DFT results

SOGGA predicts that Pd₅Pt₃W₄ [C2] has a calculated electronic band gap of 0.00 eV.
DFT (r2SCAN) gives ordered Mg₀.₂₅Cd₀.₂₅Zn₀.₅O [R3m] (+3% biaxial strain in the (11-20) plane) a calculated electronic band gap of 0.65 eV.
GW (G₀W₀@HSE06) predicts that Hf₂N₂O [I4/mmm] has a calculated electronic band gap of 3.37 eV.
GW (G₀W₀@r2SCAN) gives ordered Ge₁.₅Si₁.₅N₄ [R3] (+1.5% biaxial strain in the (0001) plane, other dimensions held) a calculated electronic band gap of 4.52 eV.
PBEsol+DMFT predicts that CoFe₃Hf₄ [Pmmm] has a calculated electronic band gap of 0.00 eV.
hybrid DFT (HSE06) predicts that BiSiTe₃ [P2₁/m] has a calculated electronic band gap of 0.00 eV. When BiSiTe3 (R-3) is measured, the band gap is 0.25 eV (infrared absorption edge).
HISS predicts that Co3Ga [Cmcm] (spins ferromagnetic) has a calculated electronic band gap of 0.00 eV.
optB88-vdW gives Cs3RhO4 [I4/mmm] a calculated electronic band gap of 0.00 eV.
OFR2 gives Nb₂PdSe₆ [C2/m] (-0.75% biaxial strain in the (100) plane) a calculated electronic band gap of 0.00 eV.
r2SCAN+rVV10 gives WVSTe3 [P3m1] (spins ferromagnetic) a calculated electronic band gap of 0.00 eV.
DFT (LDA) predicts that MnRh2Al4 [R-3m] has a calculated electronic band gap of 0.00 eV.
hybrid DFT (HSE06) predicts that Hf₃N₇Ta₄ [C2/m] has a calculated electronic band gap of 0.00 eV.
LAK predicts that Mo₃Ti [R-3m] has a calculated electronic band gap of 0.00 eV.
M08-HX gives Cd5PbS5Te [P3m1] a calculated electronic band gap of 3.10 eV.
hybrid DFT (HSE06) predicts that Ba2Bi2O7 [C2/m] (-1.2% biaxial strain in the (010) plane) has a calculated electronic band gap of 2.62 eV.
DFT (r2SCAN) predicts that Au₂InPd₇Sn₂ [Cm] (at 10 GPa) has a calculated electronic band gap of 0.00 eV.